Benchmark for LaP3O9·3H2O (P-6)

Volume. Calculations give 10.63 Å³/atom with r2SCAN+rVV10, 10.92 Å³/atom with r2SCAN meta-GGA and 10.91 Å³/atom with the RPA on the volume (on r2SCAN's orbitals). In the lab it is 10.91 Å³/atom (298 K, diffraction).